With r²SCAN+SOC, we obtain for the (110) Au3InSb2 surface (space group I4/mmm) (11.2-Å-thick slab) (remark: doubtful: it includes the strain energy of another functional's geometry) a surface energy per unit area of 0.48 J m-2.

Calculations on the point defect Be_Sn in Ti5Sn3 (space group P63/mcm) (1 in every 12 substituted) with DFT-PBEsol yield an electronic DOS in a window of about ±0.4 eV centered on the Fermi energy of 0.889 states/eV per atom.

With HLE16, we obtain for KSnBr3 (space group Cmcm) a CBM effective mass of 0.60 m₀.

With PET-MAD-S 1.6 (machine-learned potential), we obtain for a neutral La vacancy (next to 2 P, 3 S and 1 Si) in La6SiP2S3 (space group C2/m) (36-atom cell, from the pure elements) an energy of formation of 4.00 eV.

With rev-vdW-DF2, we obtain for Y3Cu8Ga (space group Cm) an electronic DOS in a window of about ±0.4 eV centered on the Fermi energy of 0.550 states/eV per atom.

With DFT-PBEsol, we obtain for the (010) V2Ti2O7 surface (space group P-1) (15.0-Å-thick slab) a surface energy per unit area of 0.96 J m-2.

With DFT-r2SCAN, we obtain for the point defect Cu_Sc (q = 0) in CaScCu2Ge2 (space group P-3m1) (24-atom host supercell, chemical potentials taken from the elemental phases) an energy of formation of 2.93 eV.

With r²SCAN+rVV10, we obtain for the (10-10) CaCu2Si surface (space group P63/mmc) (10.5-Å-thick slab) a surface energy per unit area of 1.66 J m-2.

Calculations on Au4Ag2Cd3 (space group C2/m) with DFT-HSE06 yield a calculated energy band gap of 0.00 eV.

With r²SCAN+SOC, we obtain for the (101) surface of TaPt (space group P4/mmm) (9.2 Å film) a work function Φ of 4.92 eV.

Calculations on ordered PbS0.75Se0.25 (space group Pmmm) with DFT-HSE06 yield a calculated largest gap near E_F of 0.908 eV and a calculated HOMO-LUMO gap of 0.908 eV.

With DFT-HSE06, we obtain for the (100) Fr2SnI4 surface (space group I4/mmm) (9.2-Å-thick slab) a VBM depth below vacuum of 5.01 eV.

Calculations on the (11-20) Cs2LiIrBr6 surface (space group P-3m1) (7.4-Å-thick slab) with DFT (LDA) yield a calculated energy band gap of 1.75 eV.

With DFT-PBEsol, we obtain for Ca3PbGe2O8 (space group C2) an ε_s of 14.7.

Calculations on the (111) Fe2Rh6B surface (space group Fm-3m) (13.4-Å-thick slab) with DFT-PBEsol yield a surface energy per unit area of 2.32 J m-2.

With DFT-PBEsol, we obtain for TaSe4 (space group P4/mcc) a cell volume per atom of 22.1 Å^3/atom.

With HISS, we obtain for the (010) Ca5As4P4 surface (space group C2/m) (12.1-Å-thick slab) a calculated minimum vertical band gap of 2.288 eV.

Calculations on Au2In (space group I4/mmm) with DFT-HSE06 yield an electronic DOS in a window of about ±0.4 eV centered on the Fermi energy of 0.288 states/eV per atom.

With DFT-PBEsol, we obtain for L12-ordered Au3Cu a cell volume per atom of 15.7 Å^3/atom. Experimentally, it has a volume of 15.76 Å³/atom (diffraction).

Calculations on the (110) HfTiMoCo surface (space group F-43m) (8.8-Å-thick slab) with DFT-PBEsol yield a surface energy per unit area of 2.44 J m-2.

With PET-OMAD-S (machine-learned potential), we obtain for the (110) HfPdAgIn surface (space group F-43m) (11.6-Å-thick slab) a surface energy per unit area of 1.32 J m-2.

Calculations on Cu2InGaSe4 (space group I-4) with MS2 yield a formation enthalpy of -0.33 eV atom⁻¹.

Calculations on HfVO4 (space group P2/c) with DFT-PBEsol yield a compression modulus of 240 GPa.

Calculations on V substituting for Se (site 2 of 2) in γ-GaSe (space group R3m) (1 in 14) with rVV10 (remark: doubtful: the run may have ended in a false, metastable or unconverged electronic or spin state) yield a substitution energy E_sub of 3.89 eV.

Calculations on Fe substituting for Sn (next to 6 Te) in ZrSnS2Te2 (space group P3m1) (1 in 8) with DFT (LDA) yield an electronic DOS in a window of about ±0.4 eV centered on the Fermi energy of 0.380 states/eV per atom, a spin polarization near E_F of -9.59 %, a net magnetic moment of the simulation cell (spin only) of 2.038 μB and a highest spin magnetic moment among all atomic sites of 2.200 μB.

Calculations on a (110) slab of Ti2TaBi (roughly 12 Å in thickness, outermost Bi sites occupied by As) with DFT-PBEsol yield an electronic DOS in a window of about ±0.2 eV centered on the Fermi energy of 0.882 states/eV per atom.

With DFT-HSE06, we obtain for CoNi2 (space group C2/c) a calculated energy band gap of 0.00 eV.

With DFT-r2SCAN, we obtain for BaPbNb2O6 (space group P4/mmm) an a-axis lattice constant of 4.076 angstrom, a lattice parameter c of 8.167 angstrom, a density ρ of 7.664 g cm⁻³, a nearest-neighbor distance averaged over all atoms of 2.205 angstrom and an average distance between Nb and its 6 nearest neighbours of 2.039 angstrom.

Calculations on the (110) MgAu5Cu4 surface (space group P4/mmm) (9.0-Å-thick slab) with DFT-PBEsol (remark: doubtful) yield an electronic DOS in a window of about ±0.2 eV centered on the Fermi energy of 0.267 states/eV per atom.

Calculations on the point defect Se_Sb in K2AgSb (space group Cmcm) (dopant: Se, 8.33%) with DFT-HSE06 yield a calculated largest gap near E_F of 1.628 eV and a calculated HOMO-LUMO gap of 0.000 eV.

With HSE12, we obtain for ordered Hf0.5Ti0.5S2 (space group P21) a calculated minimum vertical band gap of 1.752 eV.

Calculations on the (100) La4Ag2O surface (space group I4/mmm) (12.4-Å-thick slab) with DFT-r2SCAN yield an electronic DOS in a window of about ±0.2 eV centered on the Fermi energy of 1.067 states/eV per atom.